Computed values

| Crystal | Space group | Case | experiment | Functional | Remark | Result |
|---|---|---|---|---|---|---|
| Co6BGe2 | P-62m | Si substituting for Ge, 1 in 6 | - | r2SCAN | - | ΔE$_{sub}$ -0.9 eV |
| Zr4AuGa | P4/mcc | neutral Au-on-Zr antisite, 24-atom cell, from the pure elements | - | OFR2 | doubtful: it includes the strain energy of another functional's geometry | E$_f$ 0.2 eV |
| BiSb$_3$Te$_6$ | P2$_1$/m, no. 11 | (010) surface plane, slab thickness = 8.5 Å | bulk BiSb3Te6 (alloy, R-3m): band gap 0.17 eV (FTIR absorption edge) | PBEsol | - | computed energy band gap 0.6 eV |
| In$_4$TeSe$_2$S | Pm, no. 6 | - | - | PET-OMAD-S+D3(BJ) (machine-learned potential) | - | G$_{VRH}$ 16.20 GPa; polycrystalline Young's modulus (Hill) 41.51 GPa; isotropic Poisson ratio (VRH) 0.281 |
| MnNb$_2$Ta$_2$ | I4/mmm, no. 139 | Ti atom occupying a Ta lattice site, 1 out of 10 | - | PBEsol | - | ΔE$_{sub}$ 0.0 eV |
| YMg$_2$Sr | P4/mmm, no. 123 | (110) surface plane, slab thickness = 11.1 Å | - | HSE06 | - | near-Fermi-level density of states (DOS, window half-width ≈ 0.2 eV) 0.772 states/eV per atom |
| Nb$_3$TaTi | C2/m, no. 12 | - | - | MACE-MPA-0 (machine-learned potential) | - | formation energy 0.0 eV/atom |
| CaO$_2$ | - | film with its surfaces parallel to the (001) planes, ~14 Å thick, outermost Ca replaced by Ba | - | LDA | - | EA 0.8 eV |